Computed values

Task: estimate the GGA-PBEsol result for perovskite RbMnF3 (space group Pm-3m).
Answer: formation energy -2.55 eV/atom

Q: What does GGA-PBE give for CsMnI3 (space group P63/mmc)?
A: The formation energy is -1.04 eV/atom.

Task: estimate the GGA-PBEsol result for InAlSb2 (space group No. 115) (+0.5% [100] uniaxial strain).
Answer: lowest optical phonon at the zone centre (negative if imaginary) 47.50 cm⁻¹

Task: estimate the Tersoff (force field) result for open-framework Si (Si24) (space group Cmcm).
Answer: elastic Debye temperature 491.8 K
As measured, Si (Fd-3m) has a Debye temperature of 640 K (bulk value).

Task: estimate the GGA-PBEsol result for ReMoO6 (space group No. 191).
Answer: density 5.311 g/cm³, mean distance to the nearest neighbour 1.883 Å, lattice constant a 7.357 Å, lattice constant c 7.566 Å and mean distance from the Re site to its 6 nearest neighbours 1.884 Å

Q: What does GGA-PBEsol give for BaPb2Zr3O9 (space group No. 38) (+3% [100] uniaxial strain)?
A: The calculated smallest direct gap is 3.237 eV.

Task: estimate the PET-MAD-S 1.6 (machine-learned potential) result for Pt3PdGe2Si2 (space group Pm) (+0.75% biaxial strain in the (010) plane).
Answer: volume 15.8 Å³/atom

Task: estimate the PET-OMat-S (machine-learned potential) result for ZrMoMn2Ru4 (space group No. 166) ((0001) plane strained biaxially by +0.75%).
Answer: volume 15.2 Å³/atom

Task: estimate the PET-OMat-S (machine-learned potential) result for rock-salt tin telluride (space group No. 225).
Answer: volume 32.8 Å³/atom
Experimentally, SnTe (Fm-3m) has a volume of 31.55 Å³/atom (diffraction).

Task: estimate the GGA-PBEsol result for FeCoB2 (space group No. 119).
Answer: volume 7.7 Å³/atom

Q: What does TPSS give for rock-salt hafnium carbide (space group No. 225) (-2% [001] uniaxial strain)?
A: The volume is 12.3 Å³/atom.

Task: estimate the GGA-PBEsol result for NaLiMg2F6 (space group Amm2) (at 5 GPa).
Answer: volume 9.8 Å³/atom

Task: estimate the SevenNet-0 (machine-learned potential) result for Zr2S3Te (space group No. 156) (remark: doubtful: it includes the strain energy of another functional's geometry).
Answer: formation energy -1.34 eV/atom

Q: What does HSE06 hybrid DFT give for a 2D sheet of germanium monoxide (GeO)?
A: The ionization potential is 6.29 eV.

Task: estimate the GGA-PBE result for hcp magnesium ((11-20) plane strained biaxially by -1.2%).
Answer: lowest optical phonon at the zone centre (negative if imaginary) 137.6 cm⁻¹

Task: estimate the SCAN result for YScInN3 (space group No. 8).
Answer: calculated smallest direct gap 1.464 eV

Task: estimate the GGA-PBE result for Ti4CN3 (space group No. 123).
Answer: density of states within about 0.2 eV of the Fermi level 0.400 states/eV per atom

Q: What does GGA-PBEsol give for SrCaAlTaO6 (space group No. 216) (cell parameters taken from SrCaFeTaO6)?
A: The mean distance to the nearest neighbour is 2.113 Å and the mean distance from the Al site to its 6 nearest neighbours is 1.938 Å.

Task: estimate the GGA-PBE result for Tb5Ni2Bi (space group No. 140).
Answer: lattice constant a 7.737 Å and lattice constant c 13.52 Å

Q: What does GGA-PBEsol give for MnO2 (space group Pnnm)?
A: The lattice constant a is 4.317 Å, the lattice constant b is 4.424 Å, the lattice constant c is 2.830 Å, the density is 5.343 g/cm³ and the mean distance to the nearest neighbour is 1.866 Å.
In experiments on MnO2 (rutile, P42/mnm), the density is 5.026 g/cm³.

Q: What does DFT-LDA give for InGa3Te4 (space group No. 156) ((0001) plane strained biaxially by +1%)?
A: The volume is 30.8 Å³/atom.

Task: estimate the GGA-PBE result for Fe4Co5Pd (space group No. 65).
Answer: density of states within about 0.2 eV of the Fermi level 0.895 states/eV per atom, spin polarisation near the Fermi level -62.98 % and largest spin moment on one atom 2.621 μB

Task: estimate the HSE06@PBE result for ZnPbZr2S6 (space group No. 25).
Answer: calculated band gap 2.22 eV

Task: estimate the SevenNet-0+D3(BJ) (machine-learned potential) result for LiInBr4 (space group No. 65) (remark: without LO-TO splitting).
Answer: highest zone-center phonon 261 cm-1

Task: estimate the r2SCAN meta-GGA result for a 2D sheet of SnWS2Se2.
Answer: density of states within about 0.2 eV of the Fermi level 0.281 states/eV per atom

Q: What does PET-OMat-S (machine-learned potential) give for CuCo2Ni (space group No. 166)?
A: The formation energy is 0.07 eV/atom.

Task: estimate the GGA-PBE result for sulfur (S) (space group No. 152) (remark: doubtful: it relaxed to a cell whose proportions differ from the given one's by over 8%).
Answer: calculated band gap 2.42 eV
Measurements on S (Fddd) find a band gap of 2.65 eV (298 K).

Q: What does PET-OMat-S (machine-learned potential) give for SrAu5 (space group No. 191) (-0.75% [0001] uniaxial strain)?
A: The volume is 21.9 Å³/atom.
When unstrained SrAu5 (P6/mmm) is measured, the volume is 21.10 Å³/atom (diffraction).

Task: estimate the PET-MAD-S 1.6 (machine-learned potential) result for BAlAsSb (space group No. 25).
Answer: formation energy 0.08 eV/atom

Task: estimate the GGA-PBE result for PtAuSn8 (space group C222) (remark: without LO-TO splitting).
Answer: highest zone-center phonon 138 cm-1

Task: estimate the PBE+D3(BJ) result for indium monotelluride (InTe) (space group No. 160).
Answer: volume 35.2 Å³/atom
In experiments on InTe (Fm-3m), the volume is 29.22 Å³/atom (diffraction).

Q: What does GGA-PBE give for Nb2CN (space group No. 123)?
A: The density is 7.981 g/cm³, the mean distance to the nearest neighbour is 2.225 Å, the lattice constant a is 3.146 Å, the lattice constant c is 4.453 Å and the mean distance from the Nb site to its 6 nearest neighbours is 2.225 Å.